First-principles data

crystal, symmetry, case, functional, remark, calculated electronic band gap [eV], lab value
(110) cubic boron phosphide surface, -, thickness t = 6.4 Å, HSE06@PBE, -, 1.44, "bulk BP (adamantine, F-43m): band gap 2.0 eV (300 K)"
Cd3SSe2, R3, -, PBE0, -, 2.32, -
CuAgTi3TeP6O24, R3, -, LDA+U, -, 1.87, -
AgP2VSe6, C2, -, PBE+D3(BJ), -, 0.00, -
monoclinic SnSSe, C2/m, "isolated sheet, layer number N = 1", LDA (VWN), -, 0.80, "SnSSe (alloy, P-3m1): band gap 1.59 eV (nanostructure, diffuse reflectance)"
BiSbMnFeO6, R3, -, LDA, -, 0.00, -
trigonal ordered Sc0.5Al0.5N, P3m1, -, HSE06, -, 4.53, -
orthorhombic ordered SnS1.5Se0.5, Pmn21, -, LDA, -, 0.35, -
monoclinic Ta5WNb2C6, Pm, -, PBE, -, 0.00, -
TiGeCSi, P3m1, "(11-20) surface, 5.4 Å film", PBE, -, 0.52, -
cubic Ca6Ge2SO, Fm-3m, -, HSEsol, -, 0.58, -
trigonal In6PN5, P31m, -, r2SCAN, doubtful: so small a gap may close between the k-points, 0.05, -
zinc-blende AlP, F-43m, -, HSE06, -, 2.28, "band gap 2.41 eV (zincblende, 298 K, indirect)"
BaHgO2, R-3m, "(11-20) surface, 4.2 Å film", PBE0@PBE, -, 4.88, -
orthorhombic scandium niobate, Cmmm, -, GW (G0W0 from PBE), -, 3.51, "ScNbO4 (P2/c): optical gap 4.8 eV (from a fit with excitons, not a Tauc plot, at room temperature, by diffuse reflectance, on a powder)"
(110) zinc blende indium(III) antimonide surface, F-43m, thickness t = 7.0 Å, LDA, -, 0.26, "bulk InSb (cubic, F-43m): band gap 0.18 eV (300 K)"